Benchmark for pyrite-type ZnSe2

Lattice constant a: calculated: PBE+D3(BJ) 6.255 Å; PBEsol 6.237 Å; PBE 6.354 Å; r2SCAN 6.308 Å | expt.: 6.293 Å; 6.29 Å (pyrite, synthesized under high pressure)